| formula | space group | lab value | functional | result |
|---|---|---|---|---|
| orthorhombic V2TiSi6 | C222, orthorhombic | - | r2SCAN | lightness (L*) 76; CIELAB a* 2; CIE b* 5; chroma (C*_ab) 5 |
| monoclinic BaBSe3 | P21/c, monoclinic | - | r²SCAN+rVV10 shifted to the HSE06 gap | refractive index n (λ → ∞) 2.51; ε_∞ 6.31; refractive index at 589 nm 3.00; long-wavelength refractive-index anisotropy 0.504; birefringence at 589 nm 1.270; lowest photon energy with direct absorption coefficient α_dir ≥ 1 μm⁻¹ 2.23 eV |
| tetragonal Ag2LaSi2 | I4/mmm, tetragonal | - | r2SCAN | V_zz at the La nucleus 3.90 ×10²¹ V/m²; EFG asymmetry parameter η at the La site 0.00; La quadrupolar coupling magnitude 19.4 MHz; maximum lanthanum nuclear quadrupole resonance (NQR) frequency 4.16 MHz; V_zz at the Ag nucleus -3.89 ×10²¹ V/m²; EFG asymmetry parameter η at the Ag site 0.00 |
| Y8CSe4S3 | R-3m | - | r2SCAN | G 57.6 GPa; Young's modulus of elasticity 142 GPa; Poisson coefficient 0.24; density ρ 5.35 g/cm3; modulus of hydrostatic compression 90.0 GPa; universal anisotropic index 0.67 |
| cubic CoCrVSi | F-43m, cubic | - | r2SCAN | imaginary part of the dielectric constant due to interband transitions at 0.5 eV 1.7; imaginary part of the dielectric constant due to interband transitions at 0.75 eV 12; imaginary part of the dielectric constant due to interband transitions at 1 eV 39; imaginary part of the dielectric constant due to interband transitions at 1.25 eV 41; imaginary part of the dielectric constant due to interband transitions at 1.5 eV 48; imaginary part of the dielectric constant due to interband transitions at 2 eV 22 |
| MgAg6In2 | P42/mnm | - | r2SCAN | imaginary part of the dielectric constant due to interband transitions at 0.5 eV 82; imaginary part of the dielectric constant due to interband transitions at 0.75 eV 33; imaginary part of the dielectric constant due to interband transitions at 1 eV 18; imaginary part of the dielectric constant due to interband transitions at 1.25 eV 15; imaginary part of the dielectric constant due to interband transitions at 1.5 eV 14; imaginary part of the dielectric constant due to interband transitions at 2 eV 14 |
| monoclinic Ce2TlLiBr8 | P2/m, monoclinic | - | r²SCAN+U shifted to the HSE06 gap | refractive index at 589 nm for light polarized at 38° to a 1.77; refractive index at 589 nm for light polarized along b 1.85; refractive index at 589 nm at 42° to the c axis 1.85 |
| triclinic Ho2CuS2O14Te2 | P-1, triclinic | volume 13.33 Å³/atom (298 K, diffraction) | r²SCAN+U | V/N 13 Å³ per atom |
| MgZrV2O6 | P1 | - | r²SCAN+U | DOS effective mass m_d* of the conduction band 16 m₀; 300 K effective density of conduction-band states N_C 1.7e+21 per cm³; energy distance to the next-lowest conduction band with the same spin orientation 0.19 eV; m_h* 14 m₀; hole density-of-states effective mass 19 m₀; 300 K effective density of valence-band states N_V 2e+21 per cm³ |
| MoO(SO4) | P-1 | - | HSE06 | theoretical band gap 1.8 eV |
| Rb2Y2NpS6 | C2/m | - | HSE06 | theoretical band gap 3.0 eV |
| ScPd2Sn2 | Pmmn | - | r2SCAN | bulk elastic modulus 107 GPa |
| rhombohedral Ni3Mg2Ge2 | R3m, rhombohedral | - | r2SCAN | formation enthalpy -0.3 eV per atom |
| Zr3Co2 | Immm | - | r2SCAN | ρλ product along the least favorable axis 14.5 ×10⁻¹⁶ Ω m² |
| orthorhombic W5Nb6Ta | Immm, orthorhombic | - | r2SCAN | mean net atomic charge of Ta from Bader analysis 0.14 e; mean net atomic charge of Nb from Bader analysis 0.59 e; mean net atomic charge of W from Bader analysis -0.74 e |
| hexagonal InCuY | P63/mmc, hexagonal | - | r2SCAN | plasma frequency ω_p 4.68 eV; root mean square (RMS) electron velocity on the Fermi surface 6.07 ×10⁵ m/s; product of electrical resistivity ρ and carrier mean free path λ 14.3 ×10⁻¹⁶ Ω m²; minimum plasma energy ħω_p 4.06 eV; maximum plasma frequency 5.72 eV; product of bulk resistivity and mean free path (ρ_0λ) along the optimal axis 9.41 ×10⁻¹⁶ Ω m² |